First-principles data

Calculations on orthorhombic IrTiGe (Pnma) with r2SCAN meta-GGA yield a net magnetization of 0.00 μB/atom.

With r2SCAN meta-GGA, we obtain for orthorhombic ScCo2NaO6 (Pmc21) a net magnetization of 0.20 μB/atom.

With r²SCAN+U, we obtain for monoclinic NiCuF5 (C2) a net magnetization of 0.00 μB/atom.

Calculations on orthorhombic FeO2H (Pca21) with r2SCAN meta-GGA yield a net magnetization of 0.00 μB/atom.

Calculations on orthorhombic MnNbP (Pnma) with DFT (PBE) yield a density of 7.47 g/cc, a signed distance to the hull of all other phases (positive above) of -54 meV/atom, an E_coh of 5.64 eV/atom and a total density of states (TDOS) at EF of 0.78 per eV per atom.

Calculations on tetragonal Mn7O8 (I4/mmm) with r²SCAN+U yield a net magnetization of 0.00 μB/atom.

Calculations on monoclinic B4C (Cm) with r²SCAN+rVV10 yield a density of 2.55 g/cc, a signed distance to the hull of all other phases (positive above) of -45 meV/atom and an E_coh of 6.71 eV/atom. Experiment gives B12C3 (boron carbide type, R-3m) a density of 2.52 g/cm³. Experiment gives B4C (R-3m) a cohesive energy of 3020 kJ/mol.

Calculations on PNH3F (P21/c) with r²SCAN+D4 yield an atomic volume of 10.8 Å3/atom.

With r2SCAN meta-GGA, we obtain for monoclinic Cr2Mn2NiSe6 (C2/m) a net magnetization of 1.27 μB/atom.

Calculations on D019 Co3W (P63/mmc) with r2SCAN meta-GGA yield a net magnetization of 0.00 μB/atom.

With r2SCAN meta-GGA, we obtain for LuNiAs (P63/mmc) a density of 9.95 g/cc, a signed distance to the hull of all other phases (positive above) of 51 meV/atom, an E_coh of 5.03 eV/atom and a total density of states (TDOS) at EF of 0.38 per eV per atom.

With DFT (PBE), we obtain for orthorhombic Mo3La2O12 (C222) an atomic volume of 21.2 Å3/atom. As measured, Mo3La2O12 (C2/c) has a volume of 15.21 Å³/atom (diffraction).